Computed values

Pt₅Cu (Cmmm), (010) surface plane, 5.8 Å thin film by r²SCAN → mean nearest-neighbour distance 2.687 Å, slab thickness between the outermost nuclei 3.715 Å, min. internuclear distance 2.687 Å
LaY₅Sb₆ (C2/m), Sm_Y center (site 3 of 3), 1-in-15 replacement by SevenNet-0 (machine-learned potential) → energy of substitution -0.04 eV
ScZr₃Ru₄ (R-3m), Mg_Sc center, 1-in-4 replacement by PET-OMAD-S (machine-learned potential) → energy of substitution 1.10 eV
Pd₃As₂ (Ibam), (010) surface plane, 20.5 Å thin film by MGGAC → density of states within about 0.2 eV of the Fermi energy 0.339 states/eV per atom
Y₆GaAs₂ (P-62m), (10-10) surface plane, 13.6 Å thin film by r²SCAN → density of states within about 0.2 eV of the Fermi energy 1.047 states/eV per atom
NiAu4Zn3 (P4/mmm), (110) surface, 8.8 Å film by HSE06 → electron work function 4.82 eV
BeCu₂I₄ (I-42m), (101) surface plane, 15.8 Å thin film by WC → valence band maximum below the vacuum level 5.32 eV
BiF3 (Pnma), (100) surface, 6.5 Å film by vdW-DF3-opt1 → calculated direct band gap 4.858 eV
PuOF (P4/nmm), (100) surface, 9.8 Å film by r²SCAN → electron affinity 1.78 eV
thortveitite-type Cd₂V₂O₇ by PET-OMAD-S (machine-learned potential) → volume per atom 14.0 Å^3/atom; vs observed: Cd2V2O7 (P-1): volume = 12.79 Å³/atom (296 K, diffraction)
Co₂PtNi₉ (P-3m1) by PBEsol → formation energy 0.00 eV atom⁻¹
Cs₂KI₃ (P-3m1), (11-20) surface plane, 5.2 Å thin film by r²SCAN → E_surf 0.15 J m-2
Fe2IrRh6 (C2/m), (001) surface, 19.3 Å film by r²SCAN → magnetization M 0.90 μB per atom
In₃Ga₄P₄As₃ (R3m), neutral Va_Ga center (next to 4 As), 42-atom supercell by OFR2 (remark: doubtful: the moment doesn't fit the electron count, so bands are partly filled on this k-mesh) → total spin moment ms of the cell 0.556 μB, highest spin magnetic moment among all atomic sites 0.063 μB
IrNi₅Zn₄ (P4/mmm), (101) surface plane, 5.2 Å thin film by HSE06 → calculated band gap 0.00 eV
HfTaS₂Se₂ (P3m1), Te_S center (next to 3 Hf), 1-in-8 replacement by optB88-vdW → density of states within about 0.4 eV of the Fermi energy 0.370 states/eV per atom
MoVPt₂Se₈ (P2) by r²SCAN+rVV10 (remark: doubtful) → average distance between Pt and its 6 nearest neighbours 2.522 Å
ScPdAg (I4mm) by PET-OMat-S (machine-learned potential) → formation energy -0.60 eV atom⁻¹
C (R-3m), P_C center (site 1 of 2), 1-in-64 replacement by rVV10 (remark: doubtful: the moment doesn't fit the electron count, so bands are partly filled on this k-mesh) → calculated HOMO-LUMO energy gap ΔEHL 0.000 eV
ScTiIrNi (F-43m), neutral Sc-on-Ir antisite, 32-atom cell by PBEsol → density of states within about 0.4 eV of the Fermi energy 0.959 states/eV per atom
Si₂C (Cm), N_C center (site 3 of 4), x_N = 12.5% by PBEsol → density of states within about 0.4 eV of the Fermi energy 0.178 states/eV per atom
Cd₄ZnSe₄S (P1) by HSE06 → average distance between Se and its 4 nearest neighbours 2.622 Å
In₂BiS (Fddd) by HISS → calculated band gap 0.00 eV
MnAsS₄, neutral S_As center in a sheet, 36-atom supercell by HSE06 → density of states within about 0.4 eV of the Fermi energy 0.139 states/eV per atom, spin polarisation in the vicinity of the Fermi level 10.09 %, total spin moment ms of the cell 13.78 μB, highest spin magnetic moment among all atomic sites 3.176 μB